Calculated properties

compound & space group & case & method & result & expt. \\
\hline
GaBP2 & R3m & +1.5% uniaxial strain along [1-100] & HSE06+D3(BJ) & calculated Eg^dir 1.962 eV & - \\
HfZrPtSe6 & Cm, No. 8 & - & GW (G0W0 from HSE06) & calculated Eg^dir 1.461 eV & - \\
Sb2S2Se & R-3m, No. 166 & - & optPBE-vdW & calculated Eg^dir 0.534 eV & Sb2S2Se (alloy, Pnma): band gap 1.42 eV (film, optical transmission) \\
ordered In0.5Al0.5N & P3m1, No. 156 & uniaxial strain ε = +1.6% along [1-100] & HSE & calculated Eg^dir 2.050 eV & In0.5Al0.5N (alloy, wurtzite, P63mc): optical gap 2.56 eV (film, sputtered on sapphire, degenerate n-type 10^20-10^21 cm-3, Burstein-Moss shifted) \\
InAl2PAs2 & Cm, No. 8 & - & MN15-L & calculated Eg^dir 1.560 eV & - \\
Sn3GeSe4 & Pm & -2.25% uniaxial strain along [010], other dimensions held & HSE & calculated Eg^dir 1.371 eV & - \\
BaSrBiVO6 & R3, No. 146 & - & TASK & calculated Eg^dir 2.575 eV & - \\
InGa2BP4 & R3m & - & r²SCAN & calculated Eg^dir 0.349 eV & - \\
rock-salt CdS & - & uniaxial strain ε = +1.5% along [001] & HSE & calculated Eg^dir 2.661 eV; ΔE vs. the undeformed cell 1.340 meV atom⁻¹; tension-positive uniaxial stress 1.380 GPa & unstrained CdS (hexagonal, P63mc): band gap 2.42 eV \\
Cd2HgSnS4 & Pmm2, No. 25 & - & r2SCAN0+SOC & calculated Eg^dir 2.639 eV & - \\
ZnIn6SnN8 & P-42m, No. 111 & - & HISS & calculated Eg^dir 1.096 eV & - \\
MgPb3Sn2S6 & P3m1, No. 156 & - & r2SCANh & calculated Eg^dir 0.657 eV & - \\
LaScIn2O6 & R-3, No. 148 & uniaxial strain ε = +1.6% along [11-20] & r²SCAN & calculated Eg^dir 3.429 eV & - \\
scheelite-type ZrGeO4 & - & P = 5 GPa & HSE06@PBE & calculated Eg^dir 6.206 eV & - \\
orthorhombic WSnO4 & - & - & DD-RSH-CAM & calculated Eg^dir 2.734 eV & WSnO4 (β (cubic), P213): band gap 2.7 eV (direct, approximate) \\
Sn6SiO8 & F-43m & at 10 GPa & DFT-LDA & calculated Eg^dir 1.004 eV & - \\
BaRhO6I & P312, No. 149 & - & r2SCAN+D3(BJ) & calculated Eg^dir 2.245 eV & - \\
Cd2GeO4 & C2/m, No. 12 & constrained to the Cd2HfO4 lattice & r2SCAN+rVV10 & calculated Eg^dir 0.679 eV & - \\
PdPbF6 & R-3, No. 148 & ε_biax = -1% in the (0001) plane & evGW0@r2SCAN & calculated Eg^dir 5.410 eV & - \\
Sr2P2O7 & C2/m, No. 12 & +3.38% shear, axes [001] and [010] & TASK & calculated Eg^dir 8.199 eV & - \\
LaCu2BiO2S2 & P4mm, No. 99 & - & r²SCAN & calculated Eg^dir 0.800 eV & - \\
FrScTe2 & P6_3/mmc, No. 194 & - & HSE12s & calculated Eg^dir 1.978 eV & - \\
AgAlSe2 & P3m1, No. 156 & uniaxial strain ε = -1.5% along [1-100] & HSE & calculated Eg^dir 1.960 eV; ΔE vs. the undeformed cell 1.304 meV atom⁻¹; tension-positive uniaxial stress -1.332 GPa & unstrained AgAlSe2 (I-42d): band gap 2.55 eV \\
CsLi2RhCl6 & R-3, No. 148 & - & r²SCAN & calculated Eg^dir 2.398 eV & - \\
Mg5SSeTe3 & R3m, No. 160 & - & r²SCAN & calculated Eg^dir 2.297 eV & - \\
MgScNO & P4/mmm & - & mBJ & calculated Eg^dir 1.924 eV & - \\
AlSiCN & P3m1 & at 2 GPa & DD-PBE0 & calculated Eg^dir 5.597 eV & - \\
In3AlSbP3 & Pmm2, No. 25 & constrained to the In3AlAsP3 lattice & HSE & calculated Eg^dir 1.413 eV & - \\
RbPbIrH6 & P3m1, No. 156 & constrained to the CsPbIrH6 lattice & DD-r2SCANH & calculated Eg^dir 3.825 eV & - \\
ordered Sc0.5Al0.5N & Pmc2_1, No. 26 & uniaxial strain ε = +0.75% along [010] & GGA-PBEsol & calculated Eg^dir 2.164 eV & - \\
scheelite YNbO4 & - & - & HSE & calculated Eg^dir 5.639 eV & YNbO4 (C2/c): band gap 4.1 eV (powder, absorption edge and luminescence excitation) \\
ordered Ge0.5Si0.5O2 & P222_1, No. 17 & constrained to the SnSiO4 lattice & r²SCAN & calculated Eg^dir 4.383 eV & - \\